Task: estimate the hybrid DFT (HSE06) result for hexagonal In$_{2}$S$_{4}$Zn in P6$_{3}$mc.
Answer: calculated E$_{g}$ 1.08 eV
Experimentally, it has a band gap of 2.29 eV (hexagonal layered, powder, UV-Vis diffuse reflectance).

Q: What does r²SCAN+U give for CoSnF7 in Cmcm?
A: The calculated E$_{g}$ is 2.68 eV.

Task: estimate the DFT (r2SCAN) result for CsV3O8 in Cm (no spin).
Answer: calculated E$_{g}$ 1.59 eV

Task: estimate the hybrid DFT (HSE06) result for Cs2NiAs2 in Cmcm.
Answer: calculated E$_{g}$ 1.55 eV

Task: estimate the DFT (r2SCAN) result for Eu2GeSe4 in P21.
Answer: calculated E$_{g}$ 0.11 eV

Task: estimate the r²SCAN+U result for Mn3F7 in Cc.
Answer: calculated E$_{g}$ 1.18 eV

Task: estimate the hybrid DFT (HSE06) result for GeK$_{2}$MgS$_{4}$ in I-42m.
Answer: calculated E$_{g}$ 4.04 eV

Q: What does r²SCAN+rVV10 give for Br$_{2}$FSc in Immm?
A: The calculated E$_{g}$ is 3.00 eV.

Q: What does hybrid DFT (HSE06) give for BaGeHgSe$_{4}$ in Ama2?
A: The calculated E$_{g}$ is 2.12 eV.
Measurements on BaGeHgSe4 (Ama2) find a band gap of 2.49 eV (orthorhombic).

Task: estimate the hybrid DFT (HSE06) result for CsFeMgTe$_{3}$ in Cmcm.
Answer: calculated E$_{g}$ 1.40 eV

Q: What does hybrid DFT (HSE06) give for CKN in P6$_{3}$mc?
A: The calculated E$_{g}$ is 7.07 eV.

Q: What does r²SCAN+U+rVV10 give for I$_{4}$K$_{2}$Mn in P2$_{1}$/m?
A: The calculated E$_{g}$ is 3.81 eV.

Task: estimate the DFT (r2SCAN) result for BaO$_{3}$Ti in P4$_{1}$ (no spin).
Answer: calculated E$_{g}$ 2.77 eV
Experimentally, BaO3Ti (tetragonal, P4mm) has a band gap of 3.3 eV.

Task: estimate the hybrid DFT (HSE06) result for B$_{3}$NaP in P-3m1.
Answer: calculated E$_{g}$ 3.33 eV

Q: What does hybrid DFT (HSE06) give for HgO in Pm-3m?
A: The calculated E$_{g}$ is 0.00 eV.
Measurements on HgO (Pnma) find a band gap of 2.2 eV (at an unstated temperature).

Q: What does hybrid DFT (HSE06) give for BiCaIO$_{2}$ in P2$_{1}$/m?
A: The calculated E$_{g}$ is 4.05 eV.

Task: estimate the hybrid DFT (HSE06) result for AuOCl in R-3.
Answer: calculated E$_{g}$ 2.37 eV

Task: estimate the DFT-PBEsol result for K$_{2}$O$_{5}$SrW in Imm2.
Answer: calculated E$_{g}$ 3.46 eV

Task: estimate the hybrid DFT (HSE06) result for HfO$_{12}$Sr$_{4}$Ti$_{3}$ in Cmmm.
Answer: calculated E$_{g}$ 3.43 eV

Q: What does r²SCANh give for NaS$_{4}$SrTa in I-4?
A: The calculated E$_{g}$ is 2.79 eV.

Q: What does r²SCAN+U give for O$_{6}$Pb$_{2}$VZr in I4mm?
A: The calculated E$_{g}$ is 1.72 eV.

Task: estimate the DFT (r2SCAN) result for GdGeRe$_{4}$Si in P2/m.
Answer: calculated E$_{g}$ 0.00 eV

Task: estimate the hybrid DFT (HSE06) result for BaLa$_{2}$O$_{6}$Th in P-3m1.
Answer: calculated E$_{g}$ 4.55 eV

Q: What does r²SCAN+rVV10 give for K2CrS2F4 in C2/m?
A: The calculated E$_{g}$ is 1.32 eV.